{"formula": "Hf3CN2", "sg": "#164", "case": "uniaxially strained by +2% along [0001]", "xc": "DFT (LDA)", "lattice constant a [Å]": 3.173, "lattice constant c [Å]": 7.942, "density [g/cm³]": 13.80, "mean distance to the nearest neighbour [Å]": 2.244, "shortest distance from N to its first shell of neighbours [Å]": 2.238, "longest distance from N to its first shell of neighbours [Å]": 2.292}
{"formula": "BaSrHf2O6", "sg": "#123", "case": "P4/mmm-ordered, unlike-pair fraction 33%", "xc": "DFT-PBEsol", "lattice constant a [Å]": 4.125, "lattice constant c [Å]": 8.249, "density [g/cm³]": 8.020, "mean distance to the nearest neighbour [Å]": 2.224}
{"formula": "Na2AgBi3S6", "sg": "#12", "xc": "DFT-PBE", "lattice constant a [Å]": 20.97, "lattice constant b [Å]": 4.053, "lattice constant c [Å]": 7.126, "density [g/cm³]": 5.649, "mean distance to the nearest neighbour [Å]": 2.824, "β of the conventional cell [°]": 109.2}
{"formula": "MgSn5O6", "sg": "P4mm", "case": "+0.75% biaxial strain in the (001) plane", "xc": "r²SCAN+D3(BJ)", "lattice constant a [Å]": 3.849, "lattice constant c [Å]": 14.13, "density [g/cm³]": 5.662, "mean distance to the nearest neighbour [Å]": 2.162, "shortest distance from Mg to its first shell of neighbours [Å]": 1.971, "longest distance from Mg to its first shell of neighbours [Å]": 1.971}
{"formula": "Ga2AlN3", "sg": "#156", "case": "uniaxially strained by -1.5% along [11-20]", "xc": "DFT (LDA)", "lattice constant a [Å]": 3.130, "lattice constant c [Å]": 7.677, "density [g/cm³]": 5.369, "mean distance to the nearest neighbour [Å]": 1.899, "shortest distance from Al to its first shell of neighbours [Å]": 1.876, "longest distance from Al to its first shell of neighbours [Å]": 1.900}
{"formula": "WSnS4", "sg": "#65", "case": "external pressure of 3 GPa", "xc": "DFT-PBEsol", "lattice constant a [Å]": 7.877, "lattice constant b [Å]": 7.974, "lattice constant c [Å]": 3.866, "density [g/cm³]": 5.892, "mean distance to the nearest neighbour [Å]": 2.383, "mean distance from the W site to its 6 nearest neighbours [Å]": 2.372}
{"formula": "Li3Bi", "sg": "P63/mmc", "case": "-1.6% uniaxial strain along [0001]", "lab value": "unstrained Li3Bi (cubic, Fm-3m): density 4.98 g/cm³", "xc": "DFT-PBE", "lattice constant a [Å]": 4.790, "lattice constant c [Å]": 8.374, "density [g/cm³]": 4.586, "mean distance to the nearest neighbour [Å]": 2.742, "shortest distance from Li to its first shell of neighbours [Å]": 2.718, "longest distance from Li to its first shell of neighbours [Å]": 3.132}
{"formula": "high-temperature clinoenstatite (MgSiO3)", "sg": "C2/c", "case": "-3% biaxial strain in the (001) plane", "lab value": "unstrained MgSiO3 (enstatite, Pbca): density 3.2 g/cm³ (approximate value)", "xc": "DFT-r2SCAN", "lattice constant a [Å]": 9.764, "lattice constant b [Å]": 8.440, "lattice constant c [Å]": 5.353, "density [g/cm³]": 3.229, "mean distance to the nearest neighbour [Å]": 1.682, "shortest distance from Mg to its first shell of neighbours [Å]": 1.962}
{"formula": "ordered Ga0.5Al0.5N", "sg": "#156", "case": "uniaxially strained by -1% along [0001]", "xc": "DFT-PBEsol", "lattice constant a [Å]": 3.153, "lattice constant c [Å]": 10.08, "density [g/cm³]": 4.772, "mean distance to the nearest neighbour [Å]": 1.906, "shortest distance from Al to its first shell of neighbours [Å]": 1.889, "longest distance from Al to its first shell of neighbours [Å]": 1.907}
{"formula": "M'-YTaO4", "sg": "P2/c", "case": "-1% biaxial strain in the (010) plane", "lab value": "YTaO4 (M' monoclinic, P2/c): density 7.55 g/cm³ (lightly doped phosphor); YTaO4 (P2/c): a = 5.11, c = 5.292 Å (XRD, on the paper's own axes)", "xc": "DFT-PBE", "lattice constant a [Å]": 5.093, "lattice constant b [Å]": 5.595, "lattice constant c [Å]": 5.279, "density [g/cm³]": 7.417, "mean distance to the nearest neighbour [Å]": 1.980, "shortest distance from Y to its first shell of neighbours [Å]": 2.262}
{"formula": "ordered Zr0.5Ti0.5Si", "sg": "#11", "case": "(010) in-plane biaxial strain of -0.5%", "xc": "DFT-PBE", "lattice constant a [Å]": 5.157, "lattice constant b [Å]": 3.737, "lattice constant c [Å]": 6.777, "density [g/cm³]": 4.966, "mean distance to the nearest neighbour [Å]": 2.547, "shortest distance from Si to its first shell of neighbours [Å]": 2.427}
{"formula": "Sb2GaP2As", "sg": "#8", "xc": "PBE+D3(BJ)", "lattice constant a [Å]": 17.48, "lattice constant b [Å]": 3.801, "lattice constant c [Å]": 9.651, "density [g/cm³]": 4.666, "mean distance to the nearest neighbour [Å]": 2.482, "β of the conventional cell [°]": 92.37}